First-principles data

Sn5Rh3Y2 in No. 36 by r2SCAN+rVV10 => crystallographic density D_x 8.64 g/cm³, energy above the convex hull of competing phases -17 meV atom⁻¹, cohesive energy (E_coh) 5.14 eV atom⁻¹, DOS at the Fermi level 0.39 per eV per atom
BeMgSe2 in No. 122 by r2SCAN meta-GGA => computed electronic band gap 3.26 eV
TaW3 in Immm by r2SCAN meta-GGA => cell volume per atom 16.3 Å^3/atom
tetragonal spinel Mn2CoO4 by HSE06 hybrid DFT => computed E_g^dir 2.36 eV
BaAl2Te4 in P4/nbm by the study of doping limits (r2SCAN, against HSE06's band edges) => n-type doping limit (E_CBM − E_F) -0.07 eV, p-type doping limit above the VBM 0.12 eV, doping limit (lesser of n-type and p-type) -0.07 eV
SnCoFe2 in No. 216, interstitial F by r2SCAN meta-GGA (remark: with a doubt in its output) => binding energy for single-F insertion -0.08 eV
MnCa4O5 in No. 12 by r2SCAN+U => bulk modulus B_0 123 GPa
In2Ba3Sb4 in No. 58 by r2SCAN+rVV10 => magnetization M 0.00 μ_B/atom
A15 V3Ge in Pm-3n by r2SCAN+rVV10 (remark: the magnetic order is undecided) => magnetization M 0.12 μ_B/atom
Ru2YGe2 in No. 139, (001) face by RPBE => DFT (RPBE) adsorption energy for O* -0.467 eV
Ca26ZnF54 in Fm-3m by r2SCAN meta-GGA => cell volume per atom 13.3 Å^3/atom
V6NaSe8 in No. 148 by r2SCAN+rVV10 => crystallographic density D_x 5.20 g/cm³, energy above the convex hull of competing phases 132 meV atom⁻¹, cohesive energy (E_coh) 4.44 eV atom⁻¹, DOS at the Fermi level 0.58 per eV per atom
InAsO3 in No. 62 by HSE06 hybrid DFT => computed electronic band gap 3.38 eV
Mn2Co3Si in P-3m1 by r2SCAN, from the Fermi surface => average plasma frequency 2.96 eV
C49 TiSi2 in No. 63 by r2SCAN+rVV10 => bulk modulus B_0 138 GPa [lab value: TiSi2 (Fddd): bulk modulus 148.9 GPa (single crystal, Hill average of Nakamura's measured elastic constants)]
CuY7I12 in No. 148 by r2SCAN+rVV10 => cell volume per atom 35.5 Å^3/atom
TiO2-II by r2SCAN meta-GGA => enthalpy of formation -3.33 eV atom⁻¹ [lab value: TiO2 (P42/mnm): formation enthalpy -943.9 kJ/mol (298 K, CODATA review of thermochemical data)]
CoPrC2 in No. 9 by r2SCAN meta-GGA => crystallographic density D_x 7.06 g/cm³, energy above the convex hull of competing phases -73 meV atom⁻¹, DOS at the Fermi level 0.18 per eV per atom
gamma′-NiFe3N, double counting: fixed, kelvin: 600 by r2SCAN+DMFT at 600 K with a fixed double counting, paramagnetic => DMFT-calculated electronic gap of the paramagnet 0.0 eV
Ga3Co2La3 in No. 63 by r2SCAN meta-GGA => maximum atomic magnetic moment μ_max 1.57 Bohr magnetons, saturation magnetisation μ_0M_s 0.00 T, abs(P(E_F)) 0.00 %, energy by which FM order is favored over the best competing order -11 meV per magnetic atom
BeCd3Te4 in No. 215, (110) face by r2SCAN+rVV10 => surface energy per unit area 0.39 J/m^2
wilkmanite (Ni3Se4) in C2/m by r2SCAN+rVV10 => bulk modulus B_0 87 GPa
Nb5Si3 in No. 193, (11-22) face by r2SCAN meta-GGA => workfunction 4.12 eV
NiHgO2 in No. 166 by r2SCAN meta-GGA => crystallographic density D_x 9.51 g/cm³, energy above the convex hull of competing phases 12 meV atom⁻¹, cohesive energy (E_coh) 3.48 eV atom⁻¹
Cu7Ni4Li in No. 2 by r2SCAN meta-GGA (remark: −0.26 eV and −0.36 eV on other faces) => ΔE_O* (r2SCAN) -0.031 eV
TiMg2N2 in No. 164 by r2SCAN+rVV10 => cell volume per atom 12.0 Å^3/atom
Ti4GaN3 in No. 194 by r2SCAN meta-GGA => crystallographic density D_x 5.64 g/cm³, energy above the convex hull of competing phases -19 meV atom⁻¹, cohesive energy (E_coh) 6.15 eV atom⁻¹, DOS at the Fermi level 0.17 per eV per atom
SnMgPbO3 in No. 62, (001) face by r2SCAN meta-GGA => surface energy per unit area 0.39 J/m^2
ordered Cs2Hg0.875Cd0.125IBr3 in No. 8 by HSEsol => magnetization M 0.00 μ_B/atom
CdCu2SiSe2S2 in No. 5 by r2SCAN+rVV10 => crystallographic density D_x 4.98 g/cm³, energy above the convex hull of competing phases 12 meV atom⁻¹, cohesive energy (E_coh) 3.79 eV atom⁻¹
BeCsAsO4 in No. 33 by r2SCAN meta-GGA => crystallographic density D_x 4.34 g/cm³, energy above the convex hull of competing phases -50 meV atom⁻¹, cohesive energy (E_coh) 4.77 eV atom⁻¹
SnPdLa in No. 194, (0001) face by r2SCAN meta-GGA (remark: perhaps lowered by a distortion) => surface energy per unit area 0.91 J/m^2